Compound, Symmetry, System, Method, Calculated band gap [eV], measured
manganese silicon nitride (MnSiN2), "Pna2_1, no. 33", "biaxial ε_∥ = -1%, (010) plane", r²SCAN, 2.38, "unstrained MnSiN2 (Pna21): band gap = 3.5 eV (powder, diffuse reflectance)"
high quartz (silicon(IV) oxide), -, +4.5% [1-100] uniaxial strain, PBE0@PBE, 8.16, "unstrained SiO2 (amorphous, fused silica): band gap = 9.0 eV (298 K)"
Sn3GeSe4, Pm, -1% biaxial strain in the (001) plane, HSE06@PBE, 0.74, -
YTaO4, P-4m2, at 3 GPa, HSE06@PBE, 4.39, YTaO4 (phase not stated) at ambient pressure: optical gap = 5.0 eV (luminescence excitation spectrum)
Sn2Mo2N5F5, "Pm, no. 6", -, RPBE, 0.19, -
elemental barium (Ba), "Im-3m, no. 229", -, SCAN, 0.00, "band gap = 0 eV (a metal, no gap)"
GaAlN2, R-3m, at 12 GPa, WC, 2.65, -
wurtzite ZnS, P63mc, +2% biaxial strain in the (0001) plane, PBE0@PBE, 3.97, "unstrained ZnS (2H, P63mc): band gap = 3.91 eV (2 K, gap at Gamma)"
B20 cobalt monosilicide, -, under an applied pressure of 8 GPa, rSCAN, 0.00, -
rock-salt titanium(III) nitride, -, "biaxial ε_∥ = -1%, (001) plane", PBEsol, 0.00, "unstrained TiN (rock-salt (B1), Fm-3m): band gap = 0 eV (a metal, no gap)"
cassiterite (tin(IV) oxide), -, "biaxial ε_∥ = -2%, (001) plane", HSEsol, 2.45, SnO2 (P42/mnm): band gap = 3.5 eV (n-type electrode)
CsCl-type ruthenium monosilicide, "Pm-3m, no. 221", under an applied pressure of 6 GPa, r²SCAN, 0.00, RuSi (P213) at ambient pressure: band gap = 0.26 eV (electrical transport)